First-principles data

## Cu3AgI4 [P-43m, no. 215]
DFT-PBEsol results
shear modulus (Hill average): 12.76 GPa
Young's modulus (Hill average): 34.96 GPa
highest zone-centre vibration of the computed cell: 151.0 cm⁻¹
energy of mixing from CuI and AgI in the F-43m structure: 10.00 meV/atom
Poisson's ratio (Hill average): 0.370
longitudinal speed of sound in a polycrystal: 3.215 km/s

## Zn2STe [P3m1, no. 156]
SCAN results
volume: 23.7 Å³/atom

## antifluorite Rb2S [Fm-3m]
DFT-PBEsol results
Poisson's ratio (Hill average): 0.308
longitudinal speed of sound in a polycrystal: 3.105 km/s
transverse speed of sound in a polycrystal: 1.635 km/s
elastic Debye temperature: 163.0 K

## GaAl2As3 [P3m1, no. 156]
PET-OMAD-S (machine-learned potential) results
bulk modulus: 66 GPa

## NbRh [P4/mmm]
DFT-PBEsol results
volume: 15.3 Å³/atom
experiment: volume = 15.38 Å³/atom (diffraction)

## CoCuAl2 [Fm-3m, no. 225]
DFT (LDA) results
elastic constant C44: 126.3 GPa
Poisson's ratio (Hill average): 0.316
longitudinal speed of sound in a polycrystal: 6.590 km/s
transverse speed of sound in a polycrystal: 3.417 km/s
elastic Debye temperature: 502.3 K

## Ag [Fm-3m], -3% biaxial strain in the (001) plane
DFT-r2SCAN results
resistivity from phonons at 300 K (in the basal plane): 1.671 μΩ cm
resistivity from phonons at 300 K (along c): 1.731 μΩ cm
electron-phonon coupling constant λ: 0.136
electrons' mean free path at 300 K: 51.57 nm
experiment: unstrained Ag (Fm-3m): resistivity = 1.61 μΩ cm (298 K, high purity), resistivity = 1.59 μΩ cm (bulk), electron–phonon coupling constant = 0.11 (tunnelling)

## LaOF [R-3m, no. 166], using the YOF cell parameters
HSE06@PBE results
calculated smallest direct gap: 6.407 eV